Calculated properties

[DFT-r2SCAN] GeSi₁₀C [P3m1, #156]: volume = 18.7 Å³ per atom
[DFT-r2SCAN] Cs2NaAlBr6 [Fm-3m]: volume = 32.4 Å³ per atom
[PET-OMat-S (machine-learned potential)] Mn₂AlGe [I4mm, #107]: volume = 13.7 Å³ per atom
[DFT (LDA)] WSn₂S₅Te [P3m1, #156]: volume = 20.4 Å³ per atom
[DFT-HSE06] LaSbO₄ [I4₁/a, #88]: volume = 14.3 Å³ per atom
[HISS+SOC] BaZn₄GeSi₂ [P4/mmm, #123]: volume = 19.4 Å³ per atom
[r2SCAN+rVV10] Mg₂BrI₃ [Pm, #6]: volume = 32.6 Å³ per atom
[WC] zircon-type HfSiO₄, -1% (100) biaxial strain: volume = 10.6 Å³ per atom [expt.: unstrained HfSiO4 (I41/amd): volume = 10.73 Å³/atom (diffraction)]
[SevenNet-0 (machine-learned potential)] Pb₃MgSe₂Te₂ [R3m, #160]: volume = 30.2 Å³ per atom
[PBEsol+U] AlVO4 [Cmcm]: volume = 10.9 Å³ per atom
[PET-OMat-S (machine-learned potential)] alpha-CuInSe₂, at p = 4 GPa: volume = 23.8 Å³ per atom [expt.: CuInSe2 (I-42d) at ambient pressure: volume = 24.30 Å³/atom (293 K, diffraction)]
[PET-OMat-S (machine-learned potential)] Li₂MgSnS₄ [P2/m, #10]: volume = 18.3 Å³ per atom